Q: What does MS-PBEl give for stannic oxide [Cc]?
A: The volume is 23.1 Å³ per atom.
In the lab, SnO2 (P42/mnm) shows a volume of 11.91 Å³/atom (diffraction).

Q: What does HISS give for rock-salt tin monoselenide?
A: The volume is 27.0 Å³ per atom.
Measurements on SnSe (Fm-3m) find a volume of 27.27 Å³/atom (diffraction).

Task: estimate the SevenNet-0 (machine-learned potential) result for SSeSr<sub>5</sub>Te<sub>3</sub> [Cm].
Answer: volume 34.7 Å³ per atom

Task: estimate the r²SCAN-L result for barium disilicide [P6<sub>3</sub>/mmc].
Answer: volume 25.1 Å³ per atom
Experiment gives BaSi2 (P-3m1) a volume of 25.20 Å³/atom (diffraction).

Q: What does r²SCAN+D3(BJ)-ATM+SOC give for Al<sub>2</sub>C<sub>2</sub>TaTi<sub>3</sub> [P3m1]?
A: The volume is 13.8 Å³ per atom.

Q: What does HISS give for BrF<sub>2</sub>Rb [R-3m] (-1.5% biaxial strain in the (0001) plane)?
A: The volume is 27.0 Å³ per atom.

Task: estimate the DFT-r2SCAN result for Hg<sub>2</sub>Mg<sub>2</sub>Se<sub>3</sub>Te [P3m1].
Answer: volume 29.6 Å³ per atom

Task: estimate the BEEF-vdW result for PbSnTe<sub>4</sub>Zn<sub>2</sub> [I-4].
Answer: volume 38.5 Å³ per atom